| compound | symmetry | case | functional | remark | result | measured |
|---|---|---|---|---|---|---|
| Ba$_{3}$Tm$_{2}$S$_{6}$ | R$\bar{3}$c, No. 167 | - | DFT-PBEsol | - | E$_{g}$ (PBEsol, f bands excluded, Hubbard-I valence) 2.1 eV | - |
| MnF4 | Pna21 | - | r2SCAN+U | - | net magnetic moment μ 0.60 Bohr magnetons per atom | - |
| Cu$_{3}$PS$_{4}$ | Pmn2$_{1}$, No. 31 | - | DFT (r2SCAN) | - | net magnetic moment μ 0.00 Bohr magnetons per atom | - |
| Na$_{3}$VO$_{4}$ | Pmn2$_{1}$, No. 31 | gap: G0W0 | the Bethe-Salpeter equation (on r2SCAN's bands) | - | BSE-calculated electron–hole binding energy of the lowest-lying spin-singlet exciton 3.403 eV; energy of the first bright exciton relative to the lowest singlet exciton 360 meV; total oscillator strength f$_{tot}$ of the first bright exciton 0.23 per nm³; f$_{osc}$ (first bright exciton, optimal polarization) 0.7 per nm³; exciton singlet–triplet splitting 340.5 meV | - |
| RaBaPb2O6 | Imm2 | - | DFT (r2SCAN) | the crystal is unstable | energy cost of O$_{2}$ loss 2.06 eV per molecule | - |
| NaTaNi$_{2}$Sb$_{2}$ | R3m, No. 160 | - | DFT-PBEsol | - | E$_{form}$ -0.27 eV per atom | - |
| Cs$_{2}$Pt$_{3}$S$_{4}$ | Fmmm, No. 69 | - | G0W0 from r2SCAN, before the exciton | - | computed QP gap E$_{g}$ (G₀W₀, no e–h interaction) 2.80 eV | - |
| SbSICl$_{8}$ | C2/m, No. 12 | - | r2SCAN+D4 | - | net magnetic moment μ 0.00 Bohr magnetons per atom | - |
| Y$_{3}$Au$_{4}$Si$_{4}$ | Immm, No. 71 | - | DFT (r2SCAN) | - | net magnetic moment μ 0.00 Bohr magnetons per atom | - |
| FePd$_{2}$Au | P4/mmm, No. 123 | - | DFT (r2SCAN) | - | net magnetic moment μ 0.97 Bohr magnetons per atom | - |
| Ca$_{2}$BN$_{2}$ | C2/m, No. 12 | - | hybrid DFT (HSE06) | - | computed minimum direct band gap 0.76 eV | - |
| LiSrSb | Pnma, No. 62 | - | DFT-PBE | - | volume per atom 27.7 Å³/atom | volume 27.29 Å³/atom (diffraction) |
| Rb2Mn3F12 | C2/m | - | DFT-PBE | - | computed band gap 0.52 eV | - |
| CaMgP$_{2}$Se$_{6}$ | R3, No. 146 | - | r2SCAN+rVV10 | - | volume per atom 25.4 Å³/atom | - |
| NaSi2O4(OH)·H2O | Fdd2 | - | DFT (r2SCAN) | - | E$_{form}$ -2.18 eV per atom | - |
| CuAlSnS$_{4}$ | I$\bar{4}$, No. 82 | - | DFT (r2SCAN) | - | E$_{form}$ -0.74 eV per atom | - |